Simulation summary

According to rSCAN, wurtzite SiGe in P63mc has a lowest optical phonon at the zone centre (negative if imaginary) of 77.38 cm⁻¹.
In experiments on HfO2 (P21/c), the volume is 11.53 Å³/atom (diffraction). At the PBE level, rutile hafnia in P42/mnm shows a volume of 12.8 Å³ per atom.
According to MEAM (force field), CoMn in R-3m has a volume of 11.5 Å³ per atom.
At the SevenNet-l3i5 (machine-learned potential) level, WMoN2 in Imm2 shows a volume of 10.2 Å³ per atom.
According to PBE, Tl2SiBrI5 in I4mm has a volume of 38.2 Å³ per atom.
At the LDA+U level, BaSrTi2O6 in P4/mmm shows a volume of 12.1 Å³ per atom.
According to CHGNet 0.3.0 (machine-learned potential), Zr2Nb3C2N3 in R3m (at 6 GPa) has a volume of 11.5 Å³ per atom.
At the PBE level, Ta2SrLi2O7 in I4/mmm shows an electron effective mass of 0.43 electron masses.
At the PBE+D3(BJ) level, Mg2RbAsSe in I-4m2 shows a theoretical band gap of 0.60 eV.
At the MACE-MPA-0 (machine-learned potential) level, Al2In4N3As3 in Pmm2 (-2% biaxial strain in the (001) plane) (remark: doubtful: it relaxed to a cell whose proportions differ from the given one's by over 8%) shows a volume of 19.3 Å³ per atom.
At the PBE level, tetragonal Ruddlesden-Popper Sr3Hf2O7 in I4/mmm (-1.2% uniaxial strain along [110]) shows an electron effective mass of 0.51 electron masses.
According to LDA, Sc2PCl in Fmmm (at 9 GPa) has a volume of 16.7 Å³ per atom.